Calculated properties

Q: What does vdW-DF2 give for Li2CS3 (P21/m)?
A: The volume is 20.7 Å³ per atom.

Task: estimate the DFT-r2SCAN result for Mg₂SeTe (I4̄2d, #122) (at 4.5 GPa).
Answer: volume 27.3 Å³ per atom

Q: What does DFT-PBEsol give for TaNb₄CN₄ (P6̄m2, #187) (remark: without LO-TO splitting)?
A: The top optical phonon is 687 cm⁻¹.

Task: estimate the PET-OMAD-S (machine-learned potential) result for SnPdZr (P6₃mc, #186).
Answer: shear modulus (Hill average) 47.59 GPa, Young's modulus (Hill average) 125.2 GPa, energy relative to the F-43m structure 46.24 meV/atom, Poisson's ratio (Hill average) 0.316, longitudinal speed of sound in a polycrystal 4.450 km/s and transverse speed of sound in a polycrystal 2.309 km/s

Q: What does rVV10 give for Zn₅Zr (P2/m, #10)?
A: The density of states within about 0.4 eV of the Fermi level is 0.393 states/eV per atom.

Task: estimate the HSE12 result for rock-salt CdSe (+2% biaxial strain in the (001) plane).
Answer: lowest optical phonon at the zone centre (negative if imaginary) 39.92 cm⁻¹

Q: What does DFT-PBEsol give for AuBa₂ (R3̄m, #166) (on the lattice of Ba2Pt)?
A: The resistivity from phonons at 300 K (in the basal plane) is 60.69 μΩ cm, the resistivity from phonons at 300 K (along c) is 44.92 μΩ cm, the electron-phonon coupling constant λ is 0.454 and the electrons' mean free path at 300 K is 4.164 nm.

Task: estimate the DFT-r2SCAN result for Mg2GeSiAs4 (I-4).
Answer: volume 24.0 Å³ per atom

Q: What does SCAN+rVV10 give for InRh₄HfMg₂ (P4/mmm, #123)?
A: The energy of formation is -0.84 eV per atom.

Q: What does OFR2 give for BiVNbTi (I4/mmm, #139)?
A: The volume is 17.9 Å³ per atom.

Q: What does HSEsol give for AlB₃P₂As₂ (P3m1, #156) (+1% biaxial strain in the (0001) plane)?
A: The volume is 14.6 Å³ per atom.

Q: What does DFT-PBEsol give for GaAuSe₂ (P4₂/m, #84) (remark: without LO-TO splitting)?
A: The top optical phonon is 279 cm⁻¹.

Task: estimate the DFT-r2SCAN result for GaB₂P₃ (P3m1, #156) (-0.8% biaxial strain in the (0001) plane) (remark: without LO-TO splitting).
Answer: top optical phonon 769 cm⁻¹

Task: estimate the revTPSS result for Co₄WMoTi₆ (I4/mmm, #139).
Answer: calculated band gap 0.00 eV

When Cu2GeS3 (Cc) is measured, the band gap is 1.59 eV (exciton photoluminescence).
Task: estimate the HSEsol result for Cu₂GeS₃ (Imm2, #44) (remark: doubtful).
Answer: calculated band gap 0.77 eV

Task: estimate the DFT-PBEsol result for AlZn₃Sc₂ (Cm, #8).
Answer: density of states within about 0.2 eV of the Fermi level 0.731 states/eV per atom, shear modulus (Hill average) 49.94 GPa, Young's modulus (Hill average) 125.5 GPa, Drude plasma energy (mean over directions) 4.156 eV, resistivity times mean free path, ρλ (mean over directions) 11.96 10⁻¹⁶ Ω m² and Poisson's ratio (Hill average) 0.257

Q: What does OFR2 give for MoRuAu (I4mm)?
A: The energy of formation is 0.23 eV per atom.

Experiment gives unstrained V2Lu2O7 (Fd-3m) an ordered moment of 0.95 μB (powder, for V, 5 K, SQUID saturation moment per V).
Q: What does DFT-PBEsol give for pyrochlore V₂Lu₂O₇ (Fd3̄m, #227) (-1.2% uniaxial strain along [110])?
A: The density of states within about 0.4 eV of the Fermi level is 0.477 states/eV per atom, the spin polarisation near the Fermi level is 97.70 %, the largest spin moment on one atom is 0.882 μB, the energy relative to the unstrained cell is 1.133 meV/atom and the uniaxial stress, positive in tension is -2.863 GPa.

Task: estimate the DFT-r2SCAN result for Mn3Ni (Pm-3m) (remark: doubtful).
Answer: elastic constant C44 213.5 GPa, Poisson's ratio (Hill average) 0.280, longitudinal speed of sound in a polycrystal 7.443 km/s, transverse speed of sound in a polycrystal 4.116 km/s and elastic Debye temperature 626.3 K

Task: estimate the DFT-HSE06 result for LuLiRb₂F₆ (Fm3̄m, #225) (on the lattice of Rb2LiScF6).
Answer: mean distance to the nearest neighbour 2.252 Å and mean distance from the Lu site to its 6 nearest neighbours 2.129 Å

Task: estimate the HISS result for NbTaZr₂Ge₂ (Immm, #71).
Answer: elastic Debye temperature 386.3 K

Q: What does DFT-PBEsol give for CuPtCoTi (F4̄3m, #216)?
A: The density of states within about 0.2 eV of the Fermi level is 0.420 states/eV per atom and the mean Fermi velocity is 3.299 10⁵ m/s.

Task: estimate the PBEsol+D3 result for SnNaN (P6₃mc, #186).
Answer: energy of formation -0.20 eV per atom

Q: What does DFT-PBEsol give for Sn₂CaSr₃O₈ (Pm, #6)?
A: The mean electronic relative permittivity is 4.040 and the long-wavelength refractive index (mean over directions) is 2.010.

Q: What does PET-OMAD-S (machine-learned potential) give for AlW₄Ge (I422, #97)?
A: The lowest optical phonon at the zone centre (negative if imaginary) is 106.3 cm⁻¹.

Q: What does DFT-r2SCAN give for AlCuPtIr (F4̄3m, #216)?
A: The energy of formation is -0.58 eV per atom.

Task: estimate the DFT-PBEsol result for ZnCoHf (Cmcm, #63) (-0.75% uniaxial strain along [100]).
Answer: density of states within about 0.2 eV of the Fermi level 0.532 states/eV per atom, energy relative to the unstrained cell 0.417 meV/atom and uniaxial stress, positive in tension -1.214 GPa

Task: estimate the MS-PBEl result for 3R-AlCuO₂ (+2% uniaxial strain along [0001], other dimensions held).
Answer: energy relative to the unstrained cell 6.082 meV/atom and uniaxial stress, positive in tension 10.57 GPa

Task: estimate the DFT-HSE06 result for Cd₂AgCuBa₂S₅ (Cm, #8).
Answer: shortest distance from Cu to its first shell of neighbours 2.315 Å and longest distance from Cu to its first shell of neighbours 2.323 Å

Task: estimate the DFT-PBEsol result for LaAl (Pm3̄m, #221).
Answer: density of states within about 0.2 eV of the Fermi level 0.451 states/eV per atom, mean Fermi velocity 4.079 10⁵ m/s, Drude plasma energy (mean over directions) 3.096 eV and resistivity times mean free path, ρλ (mean over directions) 32.78 10⁻¹⁶ Ω m²

Task: estimate the DFT-r2SCAN result for antifluorite Mg₂Si (+2% biaxial strain in the (111) plane, other dimensions held).
Answer: mean distance to the nearest neighbour 2.744 Å, shortest distance from Si to its first shell of neighbours 2.744 Å and longest distance from Si to its first shell of neighbours 2.787 Å

Q: What does DFT-PBEsol give for Ca₂BeSbBi (Cmc2₁, #36)?
A: The shear modulus (Hill average) is 25.94 GPa, the Young's modulus (Hill average) is 64.34 GPa, the Poisson's ratio (Hill average) is 0.240, the longitudinal speed of sound in a polycrystal is 3.783 km/s and the transverse speed of sound in a polycrystal is 2.213 km/s.